Simulation summary

formula & space group & case & theory & remark & volume [Å³ per atom] & measured \\
\hline
NbTa$_2$Ge$_3$Si$_3$ & No. 5 & - & PET-OMat-S (machine-learned potential) & - & 15.6 & - \\
TiHfPb$_2$O$_6$ & No. 107 & - & MACE-MPA-0 (machine-learned potential) & - & 13.8 & - \\
TaSi & No. 225 & - & WC & - & 16.7 & - \\
CoZnOS & P3m1 & +2.4% biaxial strain in the (0001) plane & GGA-PBEsol & - & 15.1 & - \\
wurtzite beryllium sulfide & - & - & GGA-PBEsol & - & 14.2 & - \\
Sn$_2$GeSi & No. 11 & - & MACE-MPA-0 (machine-learned potential) & - & 28.1 & - \\
MoGeSi & P4mm & - & GGA-PBEsol & - & 14.1 & - \\
MgHg3S2Se2 & P3m1 & - & PET-OMAD-S (machine-learned potential) & - & 26.4 & - \\
Fe2PtCo & Pmm2 & - & PET-OMat-S (machine-learned potential) & - & 12.7 & - \\
AlGa$_3$InN$_5$ & No. 8 & uniaxially strained by +3% along [100] & SevenNet-l3i5+D3(BJ) (machine-learned potential) & - & 12.2 & - \\
Ni$_2$FeMn & No. 47 & (010)-plane biaxial strain: -1.5% & MEAM (force field) & - & 11.4 & - \\
B2 MoW & No. 221 & uniaxially strained by -1.5% along [111] & EAM (force field) & - & 15.8 & - \\
RuPt$_3$SiGe$_3$ & No. 6 & - & r²SCAN & - & 15.7 & - \\
MnSrRbO$_3$ & No. 64 & - & PBE+U & - & 17.7 & - \\
hexagonal palladium silicide & - & (0001)-plane biaxial strain: -3% & MACE-MPA-0 (machine-learned potential) & - & 14.2 & unstrained Pd2Si (P-62m): volume 13.94 Å³/atom (diffraction) \\
InSc$_3$YN$_5$ & No. 107 & - & GGA-PBEsol & - & 12.2 & - \\
AuCo2BiO4 & C2/m & -2% biaxial strain in the (001) plane & PET-OMat-S (machine-learned potential) & - & 12.0 & - \\
TaRb$_2$Cl$_6$ & No. 225 & - & PET-OMat-S (machine-learned potential) & - & 30.4 & - \\
ZnCd$_5$O$_6$ & No. 38 & - & GGA-PBEsol & - & 14.5 & - \\
bcc cesium & - & uniaxially strained by -1.6% along [001] & PET-OMAD-S (machine-learned potential) & - & 111.4 & unstrained Cs (Im-3m): volume 111.66 Å³/atom (78 K, diffraction) \\
MgLi & No. 123 & - & vdW-DF & - & 20.7 & - \\
Co$_5$Fe$_2$ & No. 139 & - & EAM (force field) & - & 11.3 & - \\
cubic molybdenum trioxide & - & - & GGA-PBE & doubtful & 13.9 & MoO3 (Pnma): volume 12.69 Å³/atom (diffraction) \\
fluorite-type Ga$_2$Pt & - & - & PET-OMat-S (machine-learned potential) & - & 18.2 & volume 17.21 Å³/atom (diffraction) \\